DFT results

Calculations on LaCo [P63/mmc] (-0.5% biaxial strain in the (0001) plane) with PBEsol+SOC yield a calculated VBM–CBM gap of 0.00 eV.
With DD-r²SCANH, we obtain for Ge2O6SrZn [R-3, No. 148] a calculated VBM–CBM gap of 6.49 eV.
With r2SCAN, we obtain for lanthanum hexaboride [P4/mmm, No. 123] (with the lattice vectors of PuB6) a calculated VBM–CBM gap of 0.00 eV.
Calculations on Al2BaO6Ti [R32, No. 155] with HSE06 yield a calculated VBM–CBM gap of 3.00 eV.
With LDA, we obtain for GeSbTe3 [P21/m] a calculated VBM–CBM gap of 0.00 eV.
Calculations on GaS8V4 [F-43m, No. 216] ((001) biaxial strain, ε = -1.5%) with PBEsol yield a calculated VBM–CBM gap of 0.00 eV. In experiments on unstrained GaS8V4 (F-43m), the band gap is 0.2 eV (single crystal, 300 K, extrapolation of the optical conductivity edge).
With PBEsol+SOC, we obtain for ClEu2H3 [P-3m1, No. 164] a calculated VBM–CBM gap of 0.00 eV.
Calculations on MgO5V2 [Cmcm, No. 63] (uniaxially strained by -2.4% along [001]) with HSE06 yield a calculated VBM–CBM gap of 3.53 eV.
Calculations on Ca2HfFeO6 [Fm-3m] with PBEsol yield a calculated VBM–CBM gap of 0.00 eV.
With r2SCAN, we obtain for AuEu [Cmcm, No. 63] ((001) biaxial strain, ε = +1.6%) a calculated VBM–CBM gap of 0.00 eV.
With LDA, we obtain for Be2Zn2STe3 [R3m] (+2.25% shear strain between [11-20] and [0001]) a calculated VBM–CBM gap of 0.70 eV.
With GLLB-SC, we obtain for ordered Ge0.875Si0.125 [P-4m2, No. 115] a calculated VBM–CBM gap of 0.45 eV.